First-principles data

With r2SCAN+D3(BJ), we obtain for C4HN5 (P21/c) (+2.4% biaxial strain in the (010) plane) an effective mass of electrons of 2.93 m_0.

With DFT (LDA), we obtain for orthorhombic HfZrCuNiSn4 (Pmm2) (on the lattice of HfZrCuAgSn4) a theoretical band gap of 0.0 eV.

As measured, Nb4CoP (P4/mcc) has a volume of 15.58 Å³/atom (diffraction). With DFT-r2SCAN, we obtain for tetragonal Nb4CoP (P4/mcc) a volume per atom of 16 Å³ per atom.

With DFT-PBEsol, we obtain for cubic Sr3CaSe4 (Pm-3m) (+1.12% shear strain between [110] and [001]) a frequency of the lowest Γ-point optical mode (negative values denote imaginary frequencies) of 65.07 cm^-1, a mean electronic dielectric constant ε∞ of 5.529 and a directionally averaged long-wavelength refractive index of 2.351.

Calculations on Y6NiGe2 (P-62m) (+2% biaxial strain in the (10-10) plane, other dimensions held) with DFT-HSE06 yield a density of states within about 0.2 eV of the Fermi energy of 1.004 states/eV per atom.

With DFT-r2SCAN, we obtain for orthorhombic LiMoPO (Pmma) (+2.4% biaxial strain in the (100) plane) a first-shell P bond distance (max.) of 2.691 Å and a strain perpendicular to the (100) plane of -1.081 %.

With DFT-PBEsol, we obtain for monoclinic Ag3Cd2AsO6 (C2/m) a volume per atom of 14 Å³ per atom.

With r2SCAN+rVV10, we obtain for monoclinic Mg2Pb4I11Br (Pm) a frequency of the lowest Γ-point optical mode (negative values denote imaginary frequencies) of 12.13 cm^-1.

Calculations on Mg4PdHg2 (R-3m) (on the lattice of Mg4PdZn2) with DFT-PBEsol yield a bulk elastic modulus of 92 GPa.

Calculations on Co2Pt2Ni (Imm2) (-0.75% biaxial strain in the (001) plane) with DFT-PBEsol yield a first-shell Ni bond distance (max.) of 2.983 Å and a strain perpendicular to the (001) plane of 0.833 %.

With WC, we obtain for monoclinic InTaO4 (C2) (remark: doubtful: it includes the strain energy of another functional's geometry) an E_f of -2.4 eV per atom.

As measured, Zn3V2O8 (Cmce) has a band gap of 2.96 eV (powder, UV-vis absorption edge with integrating sphere). With RS-DDH, we obtain for rhombohedral Zn3V2O8 (R-3m) a theoretical band gap of 5.1 eV.

Calculations on trigonal CoP2O6 (P-31m) with DFT-r2SCAN (remark: not the ground state) yield a Hill shear modulus of 116.9 GPa, an E_VRH of 295.2 GPa, a C11 of 525.6 GPa, a C12 of 187.1 GPa, a C13 of 79.87 GPa and a C33 of 266.7 GPa.

With DFT-PBEsol, we obtain for trigonal In3AlAs2Sb2 (P3m1) an E_f of -0.1 eV per atom.

With DFT-PBEsol, we obtain for tetragonal Nb2PtNiCu2Al2 (P-4m2) a density of states within about 0.2 eV of the Fermi energy of 0.552 states/eV per atom, a Hill shear modulus of 44.25 GPa, an E_VRH of 123.2 GPa, a C11 of 267.9 GPa, a C12 of 116.2 GPa and a C13 of 179.6 GPa.

With DFT-PBEsol, we obtain for Zr2CdAl (P4/mmm) (remark: without LO-TO splitting) a highest optical phonon frequency at Γ of 313 cm^-1.